Calculations on SrCuAsF (P4/nmm) with r²SCAN yield a formation enthalpy of -1.95 eV atom⁻¹.

Calculations on MnFe3Co4 (Im-3m) with r²SCAN yield a formation enthalpy of -0.23 eV atom⁻¹.

With r²SCAN, we obtain for Ba2Ga7Sn (P-4m2) a formation enthalpy of -0.48 eV atom⁻¹.

Calculations on Sr2Ag3Ga (Pmm2) with r²SCAN yield a formation enthalpy of -0.32 eV atom⁻¹.

With r²SCAN, we obtain for CaZr2TeO8 (Cmmm) a formation enthalpy of -2.79 eV atom⁻¹.

Calculations on CsLi2I3 (P-4m2) with r2SCAN+rVV10 yield a formation enthalpy of -1.51 eV atom⁻¹.

Calculations on SrFeO3 (C2/m) with r2SCAN+U yield a formation enthalpy of -2.21 eV atom⁻¹.

Calculations on KNa2LiH4 (Cmcm) with r²SCAN yield a formation enthalpy of -0.32 eV atom⁻¹.

Calculations on C17H11N3O3 (P2_1) with r2SCAN+rVV10 yield a formation enthalpy of -0.10 eV atom⁻¹.

Calculations on Lu2Mo3O12 (lutetium molybdate) (Pbcn) with r²SCAN yield a formation enthalpy of -2.70 eV atom⁻¹.

Calculations on LaPO4 (lanthanum orthophosphate) (I4_1/a) with r²SCAN yield a formation enthalpy of -3.24 eV atom⁻¹. In the lab, LaPO4 (P21/c) shows a formation enthalpy of -1994 kJ/mol (powder, 298 K, oxide melt solution calorimetry).

With r²SCAN, we obtain for Ta4SnB3 (P6_3/mmc) a formation enthalpy of -0.58 eV atom⁻¹.

With r2SCAN+rVV10, we obtain for Tl3LaPu2Te6 (C2/m) a formation enthalpy of -1.14 eV atom⁻¹.

Calculations on KBeP (C2/m) with r²SCAN yield a formation enthalpy of -0.59 eV atom⁻¹.

With r2SCAN+U, we obtain for BaCu2(TeO3)2Cl2 (P2_1) a formation enthalpy of -1.49 eV atom⁻¹.

With r2SCAN+U, we obtain for CsNpSbO6 (Imma) a formation enthalpy of -2.36 eV atom⁻¹.